First-principles data

Compound; Space group; Case; Theory; Remark; Result; measured
K2NiF4-type Ca2SiO4; I4/mmm; -1% biaxial strain in the (110) plane; rigid-ion Morse (force field); -; "strain energy 2.852 meV/atom; average in-plane stress (tensile positive) -4.239 GPa"; -
ferroelectric orthorhombic ZrO₂; -; ε_[001] = +0.8%, uniaxial; r²SCAN0; -; computed band-gap energy 6.6 eV; unstrained ZrO2 (phase not stated): band gap 5.8 eV (indirect)
monoclinic SnZrSr₂O₆; C2/m; +1.5% (001) biaxial strain; rigid-ion Morse (force field); -; mean atomic volume 14 Å³ per atom; -
trigonal YTiO₃; P3m1; under 5 GPa pressure; r2SCAN; -; "mean density of states in a window of roughly ±0.2 eV centred on E_F 0.339 states/eV per atom; spin polarization near the Fermi level 100 %; maximum spin magnetic moment on a single atom 0.909 μB"; YTiO3 (Pnma) at ambient pressure: ordered moment 0.753 μB (for Ti, 2 K, neutron powder diffraction)
LiGaGe; P63mc; -; PBE+D3(BJ); doubtful; mean density of states in a window of roughly ±0.2 eV centred on E_F 0.079 states/eV per atom; -
SnZnO2; P4mm; -; PBE+D3(BJ); -; "lowest optical-branch frequency at the BZ center (negative for an imaginary mode) 144.5 cm⁻¹; one-third of the trace of the high-frequency dielectric tensor 6.176; orientationally averaged refractive index in the long-wavelength limit 2.485"; -
Hf5ZrN6; P-6m2; -1.2% biaxial strain in the (11-20) plane; RPBE; -; mean density of states in a window of roughly ±0.4 eV centred on E_F 0.230 states/eV per atom; -
monoclinic Zn₂Hg₂MgO₅; C2/m; -; PBE; -; mean atomic volume 12 Å³ per atom; -
orthorhombic VTeClBr; Imm2; -; PBE+D3(BJ); -; "crystal density 4.919 g/cm3; mean nearest-neighbour distance 2.492 Å; lattice parameter a 3.261 Å; length of lattice vector b 5.482 Å; c-axis length 11.10 Å; average distance from the Te site to its 2 nearest neighbors 2.741 Å"; -
cubic BaZrO3; Pm-3m; -; PW91; -; electron effective mass m* 0.51 m₀; -
cubic W₃Cu; Fm3̄m; -; EAM (force field); -; mean atomic volume 15 Å³ per atom; -
PtCu5; C2/m; -; WC; -; mean density of states in a window of roughly ±0.2 eV centred on E_F 0.312 states/eV per atom; -
CuPF4; R-3m; -; LDA; doubtful; orientationally averaged effective hole mass (harmonic average) 2.184 m₀; -
tetragonal Nb₂CrN₃; I4/mmm; -; MACE-MPA-0 (machine-learned potential); not the ground state; lowest optical-branch frequency at the BZ center (negative for an imaginary mode) 46.84 cm⁻¹; -
trigonal LuAlO₃; P3m1; -; SevenNet-l3i5+D3(BJ) (machine-learned potential); -; heat of formation -3.2 eV per atom; -
monoclinic Ti₂ZrPb₃O₉; Cm; -; LDA; -; "lattice parameter a 9.913 Å; length of lattice vector b 5.567 Å; c-axis length 6.896 Å; crystal density 8.315 g/cm3; mean nearest-neighbour distance 2.002 Å; β (conventional cell) 91.56 °"; -
K2HF; P4/mmm; +2% biaxial strain in the (110) plane; PBEsol; -; mean atomic volume 21 Å³ per atom; -
ZrTe2; -; sheet; PBEsol; -; work function 4.9 eV; -
rhombohedral V₂Sr₃O₈; R3̄m; ε_[0001] = +1.2%, uniaxial; PBEsol; -; "strain energy 0.914 meV/atom; applied uniaxial stress (σ > 0 for tension) 1.867 GPa"; -
monoclinic SnGeSi₄N₈; Pm; ε_[001] = -1.5%, uniaxial; GFN1-xTB (tight binding); -; mean atomic volume 12 Å³ per atom; -
AuAgCd2; Fm-3m; -; MACE-MPA-0 (machine-learned potential); -; lowest optical-branch frequency at the BZ center (negative for an imaginary mode) 74.28 cm⁻¹; -
monoclinic HgAgAsS₃; Cc; -0.5% (001) biaxial strain; PBE+D3; -; electron effective mass m* 0.56 m₀; -
hexagonal AlBNAs; P6̄m2; at the lattice parameters of AlBNP; PBE+D3(BJ); -; bulk modulus B 113 GPa; -
Ga₃Te₂Se; -; free-standing 2D crystal, in-plane ε_xx = ε_yy = +4.5%; LDA; doubtful; IP 5.4 eV; -